Simulation summary

DFT-r2SCAN predicts that a 2D form of Cu1 F2 has a hole effective mass m<sub>h</sub>* harmonically averaged over directions of 3.105 m_e and a largest on-site spin moment of 0.755 Bohr magnetons.
DFT-PBE gives fluorite CaF<sub>2</sub> (-1% (001) biaxial strain) a hole effective mass m<sub>h</sub>* harmonically averaged over directions of 1.996 m_e, a total energy per atom referenced to zero strain of 2.091 meV/atom and a half-trace of the in-plane stress tensor (compression negative) of -1.766 GPa.
DFT-PBE gives Al1 In1 P1 Sb1 (space group R3m, no. 160) a lattice constant a of 4.262 Å, a unit-cell parameter c of 21.33 Å, a density of 4.372 g/cm^3 and an average distance from each atom to its closest neighbor of 2.583 Å.
PET-OMat-S (machine-learned potential) predicts that GeSi4C5 (space group P3m1) has a min. optical phonon freq. at Γ (imag. as negative) of 129.6 cm^-1.
DFT-r2SCAN gives a 2D form of Br4 Cd1 Co1 (biaxial in-plane strain ε = +1%) an electron affinity of 5.28 eV.
MACE-MPA-0 (machine-learned potential) gives C1 Ge2 O6 (space group C222, no. 21) (remark: without LO-TO splitting) a highest phonon wavenumber at q = 0 (without LO–TO splitting) of 1066 cm^-1.
AM05 gives C12 Th1 (space group Fm-3m, no. 225) a cell volume per atom of 7.2 Å^3/atom.
DFT-r2SCAN predicts that spinel Y<sub>2</sub>CdS<sub>4</sub> (space group Fd-3m, no. 227) (+3% (001) biaxial strain, out-of-plane dimension fixed) has an average distance from each atom to its closest neighbor of 2.677 Å, a minimum first-shell coordination distance d<sub>min</sub> of S of 2.642 Å and a distance from S to its farthest first-shell neighbor of 2.789 Å.
DFT-PBE predicts that C1 Li1 (space group Immm, no. 71) has a min. optical phonon freq. at Γ (imag. as negative) of 287.4 cm^-1.
DFT-PBE predicts that Al1 As1 Ga1 N1 (space group Pmm2, no. 25) (+0.75% strain applied along the [100] axis) has a cell volume per atom of 16.6 Å^3/atom.
DFT-PBE predicts that HfZrV2O8 (space group C222) has a magnetic moment per atom of 0.17 Bohr magnetons per atom.
r2SCAN+rVV10 predicts that vacancy-ordered double perovskite Cs<sub>2</sub>PtI<sub>6</sub> (+2.4% (111) biaxial strain, out-of-plane dimension fixed) has a total energy per atom referenced to zero strain of 4.267 meV/atom and a half-trace of the in-plane stress tensor (compression negative) of 0.680 GPa.
DFT-r2SCAN predicts that a 2D form of Mo1 S2 Te2 W1 (remark: doubtful) has an electron affinity of 3.29 eV.
CHGNet 0.3.0 (machine-learned potential) gives fluorite-type CoSi<sub>2</sub> (-1.2% strain applied along the [111] axis) (remark: without LO-TO splitting) a highest phonon wavenumber at q = 0 (without LO–TO splitting) of 233 cm^-1.
DFT-PBEsol predicts that HfZrN2O (space group Cm) (+1.5% biaxial strain in the (010) plane) has a cell volume per atom of 12.0 Å^3/atom.
PET-OMat-S (machine-learned potential) predicts that L12 ScAl<sub>3</sub> has a bulk modulus B<sub>0</sub> of 83 GPa. In experiments on it, the bulk modulus is 99 GPa (L1_2, 298 K).
DFT-PBEsol gives Mg3 O8 Zn5 (space group Pm, no. 6) (+2% strain applied along the [001] axis) a calculated minimum vertical band gap of 1.460 eV.
DFT (LDA) gives Ge5 Si3 (space group R3m, no. 160) (+0.75% strain applied along the [0001] axis) a CBM effective mass of 0.18 m_e.
DFT-r2SCAN gives Mg1 O4 Zn3 (space group Amm2, no. 38) (-2.4% [010] uniaxial strain, lateral dimensions fixed) a total energy per atom referenced to zero strain of 4.810 meV/atom and a longitudinal stress in uniaxial tension (+) or compression (−) of -5.375 GPa.
DFT-PBEsol predicts that A15 Ta<sub>3</sub>Au has a density of electronic states g(E) within roughly 0.2 eV on either side of the Fermi level of 1.410 states/eV per atom.
DFT-PBEsol gives Cd3 Hf4 O12 Sn1 (space group Im-3, no. 204) a calculated minimum vertical band gap of 3.522 eV.
SevenNet-0 (machine-learned potential) gives Au2 Pb1 (space group Fd-3m, no. 227) (+2.4% (110) biaxial strain) a cell volume per atom of 22.6 Å^3/atom. When unstrained Au2 Pb1 (Fd-3m) is measured, the volume is 20.75 Å³/atom (diffraction).
WC predicts that rutile-type SiO<sub>2</sub> (remark: doubtful: it includes the strain energy of another functional's geometry) has an energy difference ΔE with respect to the Cc phase of 56.85 meV/atom.
DFT-r2SCAN predicts that Ge2 Ti1 Zr1 (space group P4/mmm, no. 123) has a density of electronic states g(E) within roughly 0.2 eV on either side of the Fermi level of 0.236 states/eV per atom and an energy difference ΔE with respect to the P-6m2 phase of 34.95 meV/atom.
optB88-vdW gives AgIn3 (space group I4/mmm) (remark: doubtful: it includes the strain energy of another functional's geometry) a formation energy from the elements of 0.09 eV atom⁻¹.
DFT-PBE gives Ag1 Ni1 P2 Sr1 (space group I-4m2, no. 119) a density of electronic states g(E) within roughly 0.2 eV on either side of the Fermi level of 0.299 states/eV per atom.
LDA (VWN) predicts that Mo1 N1 (space group P6<sub>3</sub>/mmc, no. 194) (-1.6% (0001) biaxial strain) has a density of electronic states g(E) within roughly 0.2 eV on either side of the Fermi level of 0.374 states/eV per atom.
DFT-PBE gives NbW (space group R-3m) a density of electronic states g(E) within roughly 0.2 eV on either side of the Fermi level of 1.120 states/eV per atom.
DFT (LDA) predicts that Ge1 Si1 (space group Imm2, no. 44) has a calculated band gap of 0.48 eV. Measurements on Si0.5Ge0.5 (alloy, amorphous) find an optical gap of 1.43 eV (film, hydrogenated a-Si,Ge:H, about 50 at.% Ge, magnetron sputtered, Tauc plot).
WC predicts that a 2D form of Hf2 Se6 V1 (biaxial in-plane strain ε = +0.5%) has an electron work function of 5.56 eV.
DFT-PBEsol predicts that tetragonal AgInS<sub>2</sub> (+1% (110) biaxial strain) (remark: doubtful: the gap is so narrow that the bands may be inverted) has a CBM effective mass of 0.06 m_e.
DFT (LDA) predicts that Au6 Cd1 Se6 Zr1 (space group R3, no. 146) (+0.75% (0001) biaxial strain) has a calculated band gap of 0.41 eV.